RPBE predicts that cubic PbTiO3 in Pm-3m (started as Pm-3m) (remark: doubtful: it includes the strain energy of another functional's geometry) has a ΔE relative to P4mm of 37.95 meV per atom.
r²SCAN predicts that Ba2SnPbO6 in I4/m, tetragonal has an effective mass of electrons of 0.29 m0.
PBEsol gives BaZrO3 in I4/mcm (-1% uniaxial strain along [001]) a lowest zone-centre optic mode frequency (negative when imaginary) of -49.57 cm^-1.
LDA predicts that tetragonal BaTiO3 has an atomic volume of 12 Å³/atom. Measurements on it find a volume of 12.81 Å³/atom (298 K, diffraction).